Computed values

Task: estimate the DFT-PBE result for the (112̄0) rhombohedral ordered Sn₀.₅Ge₀.₅S₀.₅Te₀.₅ surface in #160 (slab thickness = 8.2 Å) (remark: doubtful: it includes the strain energy of another functional's geometry).
Answer: γ_surf 0.16 J/m²

Task: estimate the MS2 result for monoclinic PbBiBa₂O₆ in #12.
Answer: volume 16.2 A^3/atom

Q: What does PBE0@PBE give for the (110) cubic magnesia surface in #225 (slab thickness = 8.9 Å)?
A: The calculated smallest direct gap is 4.393 eV.
Experiment gives bulk MgO (Fm-3m) a band gap of 7.7 eV (direct, optical).

Q: What does DFT (LDA) give for monoclinic IrTiBr₆ in #5?
A: The magnetization M is 0.12 Bohr magnetons per atom.

Q: What does GLLB-SC give for a sheet of hexagonal ordered GaTe₀.₅Se₀.₅ in #186 (3-layer slab) (remark: doubtful)?
A: The CBM effective mass is 0.16 mₑ.

Task: estimate the DFT (LDA) result for the (100) tetragonal zirconium oxide surface in #137 (slab thickness = 3.6 Å).
Answer: ionization potential 6.46 eV

Q: What does PET-OMat-S+D3(BJ) (machine-learned potential) give for cubic cesium chloride in #221?
A: The volume is 35.4 A^3/atom.
Experimentally, CsCl (Pm-3m) has a volume of 34.84 Å³/atom (diffraction).

Q: What does DFT (LDA) give for the (100) surface of WGeSi in Ibam (12.0 Å film)?
A: The workfunction is 4.65 eV.

Q: What does DFT-PBE give for the (110) surface of Ni2GeSi in Pmm2 (4.6 Å film)?
A: The mean NN distance is 2.349 Å, the film thickness t from the outermost nuclear positions is 2.662 Å and the min. internuclear distance is 2.312 Å.

Q: What does r2SCAN+rVV10 give for a sheet of rhombohedral PbPTe₃ in #148 (1L nanosheet)?
A: The cleaving energy is 0.24 J/m².

Q: What does DFT-r2SCAN give for the neutral Si_Ge defect in wurtzite Si₀.₅Ge₀.₅ (Ge-rich limit, 48-atom supercell) (remark: doubtful: it includes the strain energy of another functional's geometry)?
A: The E_form is -0.09 eV.

Task: estimate the PET-OMat-S (machine-learned potential) result for the B_Si defect in monoclinic Ge₂Si in #11 (1/8 substitution).
Answer: substitution energy 0.78 eV

Task: estimate the DFT-PBE result for the (100) surface of HfNi2Si2 in I4/mmm (5.6 Å film).
Answer: workfunction 4.59 eV

Q: What does PET-MAD-S 1.6 (machine-learned potential) give for a (001)-oriented surface of naquite (iron monosilicide) (slab thickness = 11.1 Å)?
A: The γ_surf is 2.68 J/m².

Task: estimate the DFT-PBE result for the (112̄0) rhombohedral ordered Sc₀.₅Al₀.₅N surface in #166 (slab thickness = 4.6 Å).
Answer: mean NN distance 2.070 Å, film thickness t from the outermost nuclear positions 3.132 Å and min. internuclear distance 1.973 Å

Q: What does DFT (LDA) give for the neutral Ga_As defect (next to 2 Ga and 2 In) in monoclinic GaIn₂As₃ in #8 (-1% biaxial strain in the (001) plane, 30-atom supercell)?
A: The calculated gap between the highest occupied and lowest unoccupied levels is 0.000 eV.